FeAg (space group P4/mmm, No. 123)
functional: WC
density of states within about 0.2 eV of the Fermi level: 0.974 states/eV per atom
mean Fermi velocity: 3.689 10⁵ m/s
spin polarisation near the Fermi level: -70.18 %
largest spin moment on one atom: 2.734 μB

Ga2AlNAs2 (space group P3m1, No. 156)
functional: PBEsol
density of states within about 0.2 eV of the Fermi level: 0.073 states/eV per atom
shear modulus (Hill average): 38.68 GPa
Young's modulus (Hill average): 101.3 GPa
elastic constant C11: 134.1 GPa
elastic constant C12: 70.56 GPa
elastic constant C13: 50.04 GPa

Re3V3Pt2 (space group P-6m2, No. 187)
functional: revTPSS
density of states within about 0.2 eV of the Fermi level: 1.165 states/eV per atom

face-centered cubic platinum
functional: r2SCAN
density of states within about 0.2 eV of the Fermi level: 1.748 states/eV per atom
mean Fermi velocity: 4.363 10⁵ m/s
shear modulus (Hill average): 51.97 GPa
Young's modulus (Hill average): 146.7 GPa
elastic constant C11: 333.4 GPa
elastic constant C12: 245.1 GPa
observed: shear modulus = 60.9 GPa (fcc), Young's modulus = 173 GPa (fcc, 293 K), C11 = 347 GPa (fcc), C12 = 251 GPa (cubic, single crystal, 298 K)

RuCoNiGe6 (space group P3m1, No. 156)
functional: PBE
density of states within about 0.2 eV of the Fermi level: 0.451 states/eV per atom

RuIr (space group R-3m)
functional: PW91
density of states within about 0.2 eV of the Fermi level: 0.916 states/eV per atom
mean Fermi velocity: 6.494 10⁵ m/s

niobium phosphide (space group Fm-3m, No. 225)
functional: WC
remark: doubtful
density of states within about 0.2 eV of the Fermi level: 0.726 states/eV per atom
mean Fermi velocity: 6.767 10⁵ m/s

Ti2CN (space group R-3m)
functional: RPBE
density of states within about 0.2 eV of the Fermi level: 0.326 states/eV per atom
mean Fermi velocity: 6.073 10⁵ m/s

half-Heusler NbCoSb (space group F-43m)
functional: LDA
remark: doubtful: the average over energy may be far from the value at the Fermi level itself, and can even change the other way
density of states within about 0.2 eV of the Fermi level: 1.491 states/eV per atom

Hf3Ru3As2P (space group P-6), +3% biaxial strain in the (11-20) plane, other dimensions held
functional: PBEsol
density of states within about 0.2 eV of the Fermi level: 0.563 states/eV per atom
mean in-plane stress, positive in tension: 12.80 GPa

FeCoPtNi (space group Pmmm, No. 47), +0.8% biaxial strain in the (001) plane
functional: PW91
density of states within about 0.2 eV of the Fermi level: 0.712 states/eV per atom
mean Fermi velocity: 3.370 10⁵ m/s
spin polarisation near the Fermi level: -49.98 %
largest spin moment on one atom: 2.941 μB
energy relative to the unstrained cell: 1.819 meV/atom
mean in-plane stress, positive in tension: 2.801 GPa

MnRuAs (space group P-62m, No. 189), -2% biaxial strain in the (0001) plane
functional: PBE
density of states within about 0.2 eV of the Fermi level: 0.505 states/eV per atom
spin polarisation near the Fermi level: -11.78 %
largest spin moment on one atom: 3.516 μB
mean in-plane stress, positive in tension: -5.837 GPa

SnHfGe2 (space group R3m, No. 160)
functional: PBE
remark: doubtful
density of states within about 0.2 eV of the Fermi level: 0.142 states/eV per atom

VNbCO (space group R3m, No. 160)
functional: BLYP
density of states within about 0.2 eV of the Fermi level: 0.460 states/eV per atom
mean Fermi velocity: 4.296 10⁵ m/s

HfTiSi2 (space group P2_1/m, No. 11)
functional: PBE
density of states within about 0.2 eV of the Fermi level: 0.289 states/eV per atom

tetrataenite (NiFe), +0.5% uniaxial strain along [100]
functional: PBE
density of states within about 0.2 eV of the Fermi level: 0.637 states/eV per atom
mean Fermi velocity: 4.511 10⁵ m/s
spin polarisation near the Fermi level: -47.79 %
largest spin moment on one atom: 2.654 μB
energy relative to the unstrained cell: 0.214 meV/atom
uniaxial stress, positive in tension: 1.503 GPa
observed: unstrained Fe0.5Ni0.5 (alloy, Fm-3m): ordered moment = 2.54 μB (single crystal, for Fe, 300 K, disordered, neutron scattering)

Ru2Co (space group Fmmm, No. 69)
functional: r2SCAN
density of states within about 0.2 eV of the Fermi level: 1.122 states/eV per atom
mean Fermi velocity: 4.677 10⁵ m/s
spin polarisation near the Fermi level: -16.64 %
largest spin moment on one atom: 2.031 μB

SnSi4C3Ge2 (space group R3m)
functional: WC
density of states within about 0.2 eV of the Fermi level: 0.124 states/eV per atom

Co2NiZn (space group P4/mmm, No. 123)
functional: r2SCAN
density of states within about 0.2 eV of the Fermi level: 0.711 states/eV per atom
mean Fermi velocity: 3.213 10⁵ m/s
spin polarisation near the Fermi level: -62.69 %
largest spin moment on one atom: 1.794 μB

SrAu2 (space group P6/mmm, No. 191)
functional: PBE+D3(BJ)
density of states within about 0.2 eV of the Fermi level: 0.317 states/eV per atom
mean Fermi velocity: 8.206 10⁵ m/s
shear modulus (Hill average): 20.57 GPa
Young's modulus (Hill average): 55.22 GPa
elastic constant C11: 118.8 GPa
elastic constant C12: 88.17 GPa

rock-salt titanium nitride
functional: PBE+rVV10L
density of states within about 0.2 eV of the Fermi level: 0.420 states/eV per atom
mean Fermi velocity: 7.093 10⁵ m/s

Ni6GaSn (space group P-6m2), +1.2% biaxial strain in the (0001) plane
functional: r2SCAN
remark: doubtful
density of states within about 0.2 eV of the Fermi level: 0.782 states/eV per atom

Zr2InC MAX phase
functional: r2SCAN
density of states within about 0.2 eV of the Fermi level: 0.262 states/eV per atom

NaSrGa6 (space group P4/mmm)
functional: PBE
density of states within about 0.2 eV of the Fermi level: 0.450 states/eV per atom

CuNiSn (space group I4/mmm, No. 139)
functional: PBE
density of states within about 0.2 eV of the Fermi level: 0.437 states/eV per atom
shear modulus (Hill average): 43.22 GPa
Young's modulus (Hill average): 115.6 GPa
elastic constant C11: 147.5 GPa
elastic constant C12: 110.1 GPa
elastic constant C13: 94.26 GPa

PdNiGeSi (space group P4mm, No. 99), +1.6% biaxial strain in the (100) plane, other dimensions held
functional: PBEsol
density of states within about 0.2 eV of the Fermi level: 0.313 states/eV per atom
energy relative to the unstrained cell: 7.039 meV/atom
mean in-plane stress, positive in tension: 5.155 GPa

gallium arsenide (space group P6_3/mmc, No. 194)
functional: PW91
density of states within about 0.2 eV of the Fermi level: 0.449 states/eV per atom
mean Fermi velocity: 8.488 10⁵ m/s
energy relative to the wurtzite structure: 345.3 meV/atom

NaCl-type erbium antimonide
functional: revPBE
density of states within about 0.2 eV of the Fermi level: 8.351 states/eV per atom
mean Fermi velocity: 0.432 10⁵ m/s
spin polarisation near the Fermi level: -94.53 %
largest spin moment on one atom: 2.530 μB
observed: ordered moment = 7 μB (powder, for Er, neutron diffraction)

Ti2IrCo2Al (space group Amm2, No. 38), +1.5% biaxial strain in the (100) plane
functional: PBE
density of states within about 0.2 eV of the Fermi level: 0.736 states/eV per atom

Hf2TaNbC4 (space group C2/m, No. 12), -1% biaxial strain in the (001) plane
functional: BLYP
density of states within about 0.2 eV of the Fermi level: 0.297 states/eV per atom

zirconium disulfide (space group P6_3/mmc, No. 194)
functional: LDA (VWN)
remark: doubtful
density of states within about 0.2 eV of the Fermi level: 0.219 states/eV per atom

GeSi3C3Sn (space group R3m)
functional: PBE
density of states within about 0.2 eV of the Fermi level: 0.137 states/eV per atom